DFT results

As substituting for Se in ScAuSnS2Se (Cmcm) (1 in 6) was studied in HSE06 (remark: doubtful), where its net spin magnetic moment per cell equals 0.250 μB and its largest atomic spin magnetic moment equals 0.061 μB.
A neutral Ga interstitial ($\mathrm{Ga_{i}}$) in Cu$_{4}$GaLa$_{2}$Zn$_{3}$ (P$\bar{4}$m2) (30 atoms per supercell) was studied in r2SCAN+SOC, where its DOS within ~0.4 eV of E$_{F}$ equals 0.520 states/eV per atom.
H$_{4}$Na$_{2}$Pd(101) surface (I4/mmm) (12.3 Å slab) was studied in r²SCAN, where its VBM depth below vacuum equals 5.13 eV.
Within r2SCAN+D4, GaIn$_{2}$Sr$_{4}$ (R$\bar{3}$m) is found to have a formation energy from the elements of -0.38 eV/atom.
Within HSEsol, Be$_{2}$MgP$_{2}$(11$\bar{2}$0) surface (P$\bar{3}$m1) (5.4 Å slab) is found to have a computed band-gap energy of 1.08 eV.
Within MN15-L, substitutional Sc on the Al site ($\mathrm{Sc_{Al}}$) in C11b AlCr$_{2}$ (I4/mmm) (substitution level 1/9) is found to have a DOS within ~0.4 eV of E$_{F}$ of 0.713 states/eV per atom.
Sr6TiMnSn2O14 (Amm2) was studied in HSE06, where its magnetic moment equals 0.12 μB per atom.
Within HSEsol, Cu$_{2}$Hf(10$\bar{1}$1) surface (P6/mmm) (15.6 Å slab) is found to have a computed band-gap energy of 0.00 eV.
Co substituting for Pt in HfZr2Pt4Sb4 (Fmm2) (1 in 12) was studied in r2SCAN+rVV10, where its computed largest eigenvalue gap in the neighborhood of the Fermi level equals 1.034 eV and its computed E$_{LUMO}$ − E$_{HOMO}$ equals 0.000 eV.
CuRh$_{4}$(10$\bar{1}$1) surface (R$\bar{3}$m) (9.2 Å slab) was studied in HSE06, where its computed band-gap energy equals 0.00 eV.
BiNbZr$_{2}$(110) surface (P4/mmm) (10.4 Å slab) was studied in PBEsol, where its work function φ equals 4.14 eV.
Ca$_{3}$Sr$_{4}$Zn$_{2}$(010) surface (C2/m) (8.5 Å slab) was studied in HSE06, where its work function φ equals 2.67 eV.
Within TASK, GaIn$_{5}$Se$_{5}$Te (Cm) is found to have a computed band-gap energy of 1.52 eV.
A (0001) surface slab of Ca$_{2}$Mg$_{4}$Zn (≈15-Å-thick layer with the outermost Mg substituted by Cd, indices in the ordered crystal's lattice basis) was studied in r²SCAN, where its DOS within ~0.2 eV of E$_{F}$ equals 0.653 states/eV per atom.
C$_{3}$NH$_{5}$Br (P$\bar{1}$) was studied in r²SCAN, where its computed band-gap energy equals 4.07 eV.
Within r²SCAN, a neutral Bi-on-Pd antisite ($\mathrm{Bi_{Pd}}$) in BiPd$_{4}$Pt$_{4}$ (I4/mmm) (vs. pure elements, 27 atoms/cell) is found to have a ΔE$_{f}$ of 0.66 eV.
Within HSE06, Re substituting for Nb in LaNbO4 (I41/a) (1 in 8) (remark: doubtful: it includes the strain energy of another functional's geometry) is found to have a substitutional energy of 5.64 eV.
Within r²SCAN, a neutral vacant Rh site ($\mathrm{Va_{Rh}}$) in Nb$_{3}$Rh (Fm$\bar{3}$m) (32 atoms per supercell) is found to have an average outward movement of the atoms coordinating the defect site of -0.050 angstrom and a maximum change in position of a host atom of 0.050 angstrom.
Within r2SCAN+SOC, MoSiZr (Pnma) is found to have an atomic volume of 16.9 Å³ per atom.
Within HISS+SOC, a sheet of Te2O3F2 (P-1) (2 layers) is found to have a computed E$_{g}$^dir of 5.516 eV.
Al$_{3}$Co$_{2}$Cu$_{2}$Pt (Pmm2) was studied in PET-OMat-S (machine-learned potential), where its atomic volume equals 12.6 Å³ per atom.
Within HSEsol, a neutral O vacancy (7-fold site) in Cs4FeO3 (P-1) (32-atom cell) (remark: doubtful: the moment doesn't fit the electron count, so bands are partly filled on this k-mesh) is found to have a computed largest eigenvalue gap in the neighborhood of the Fermi level of 1.333 eV, a computed E$_{LUMO}$ − E$_{HOMO}$ of 0.000 eV, a net spin magnetic moment per cell of 15 μB and a largest atomic spin magnetic moment of 3.384 μB.
Mn5Si3-type Si$_{3}$Y$_{5}$ was studied in r2SCAN+rVV10, where its DOS within ~0.4 eV of E$_{F}$ equals 0.560 states/eV per atom.
Within HSE06+D3, LiH3O2 (C2/m) is found to have a hole effective mass m$_{h}$* harmonically averaged over directions of 3.224 m0.
Within r2SCAN-L, Ir12Sn3Ge (P-42m) (remark: doubtful: it includes the strain energy of another functional's geometry) is found to have a mixing energy relative to Ir$_{3}$Ge and Ir$_{3}$Sn in the I4/mcm structure of 33.98 meV/atom.
Within HSE06, F$_{6}$K$_{2}$Ni(111) surface (Fm$\bar{3}$m) (14.0 Å slab) is found to have a computed band-gap energy of 4.74 eV.
BiIrTh(110) surface (F$\bar{4}$3m) (12.0 Å slab) was studied in HISS, where its computed E$_{g}$^dir equals 0.160 eV.
Within r²SCAN, TiAl2 (Pmmn) is found to have an atomic volume of 16.4 Å³ per atom. As measured, TiAl2 (Cmmm) has a volume of 16.09 Å³/atom (diffraction).
Substitutional Au on the Ag site ($\mathrm{Au_{Ag}}$) in AgBiF$_{5}$ (C2/c) (substitution level 1/4) was studied in PBEsol, where its lattice constant a equals 9.255 angstrom, its lattice parameter b equals 7.801 angstrom, its lattice parameter c equals 7.519 angstrom, its mean dopant–neighbour distance over the 4 closest atoms equals 1.957 angstrom and its change in cell volume per atom equals 2.623 %.
Substitutional Al on the Si site ($\mathrm{Al_{Si}}$) (5-fold site) in Ca$_{2}$GaPt$_{4}$Si$_{3}$ (C222) (substitution level 1/9) was studied in PBEsol, where its substitutional energy equals 0.09 eV.
Within r2SCAN+D3(BJ), BaIrAs2 (Cmcm) is found to have a DOS within ~0.2 eV of E$_{F}$ of 0.371 states/eV per atom.
A neutral vacant Al site ($\mathrm{Va_{Al}}$) (site 1 of 4) in Al$_{9}$Cu$_{2}$Ir (P4/mmm) (48 atoms per supercell) was studied in r2SCAN+SOC, where its DOS within ~0.4 eV of E$_{F}$ equals 0.320 states/eV per atom.